crystal  symmetry  case  functional  remark  result  expt.
beta′-ZnAg  -  -  PET-OMat-S (machine-learned potential)  -  atomic volume 16.1 Å3/atom  volume = 15.72 Å³/atom (diffraction)
Li2ClI  R-3m  -3.6% biaxial strain in the (10-10) plane  LDA  -  lowest optical phonon frequency at Γ (imaginary shown as negative) 67.87 cm-1; mean electronic dielectric constant ε_∞ 4.039  -
tetragonal CrBaSb2  I4/mmm  1.5 GPa  WC  -  DOS within ~0.2 eV of E_F 0.706 states/eV per atom; largest local magnetic moment (spin contribution) 3.446 μB  -
hexagonal SiO2  P6_222  (11-20)-plane biaxial strain: +1.6%  PBE  -  relative change in the (11-20) interplanar spacing -1.616 %  -
rhombohedral ZnGaInO4  R3m  (0001)-plane biaxial strain: -1.2%  PET-OMat-S (machine-learned potential)  -  lowest optical phonon frequency at Γ (imaginary shown as negative) 84.96 cm-1  -
zinc-blende GaAs  F-43m  -  PBE+D3(BJ)  -  G_Hill 41.33 GPa; Young's modulus (Voigt–Reuss–Hill average) 103.5 GPa; C11 107.2 GPa; C12 50.45 GPa; C44 53.17 GPa  shear modulus = 46.6 GPa, Young's modulus = 118 GPa, C11 = 119 GPa (300 K), C12 = 53.76 GPa (300 K), C44 = 59.4 GPa (zinc blende)
trigonal Cd2BaCSe  P3m1  (0001)-plane biaxial strain: -1%  PBEsol  doubtful: so small a gap may close between the k-points  computed bandgap 0.03 eV  -
cubic InIr  Pm-3m  (001)-plane biaxial strain: +1%  r2SCAN  -  DOS within ~0.2 eV of E_F 0.532 states/eV per atom; avg. Fermi velocity v_F 3.517 10⁵ m/s  -